Calculated properties

Measurements on MgO (Fm-3m) find a volume of 9.34 Å³/atom (296 K, diffraction).
Q: What does r²SCAN give for B3 MgO?
A: The volume is 11.9 Å³/atom.

Task: estimate the r²SCAN+U result for FeTiO3F (P21).
Answer: volume 10.8 Å³/atom

Task: estimate the r²SCAN result for LaNiB (C2/m, No. 12).
Answer: volume 15.6 Å³/atom

Task: estimate the r²SCAN+rVV10 result for FeAuTe2 (I-42d).
Answer: volume 28.1 Å³/atom

Q: What does r²SCAN+U+rVV10 give for MnRuO3(SO4) (P-3, No. 147)?
A: The volume is 10.8 Å³/atom.

Task: estimate the r²SCAN result for SrZrSi (I4/mmm, No. 139).
Answer: volume 26.7 Å³/atom

Task: estimate the r²SCAN+rVV10 result for Cd3ZnSe4 (P-43m).
Answer: volume 26.8 Å³/atom

Q: What does r²SCAN give for Cu5TeS4 (Pm, No. 6)?
A: The volume is 18.4 Å³/atom.

Q: What does r²SCAN+rVV10 give for Ti2MnNiGe2 (P2_1/m, No. 11)?
A: The volume is 14.2 Å³/atom.

Experiment gives CoCr2O4 (Fd-3m) a volume of 10.34 Å³/atom (diffraction).
Task: estimate the r²SCAN+U result for spinel CoCr2O4 (Fd-3m, No. 227).
Answer: volume 10.4 Å³/atom

Task: estimate the r²SCAN+rVV10 result for FePdSnGeS4 (P6_3mc, No. 186).
Answer: volume 19.8 Å³/atom

Task: estimate the r²SCAN result for ScFe3Si2 (P6/mmm, No. 191).
Answer: volume 13.4 Å³/atom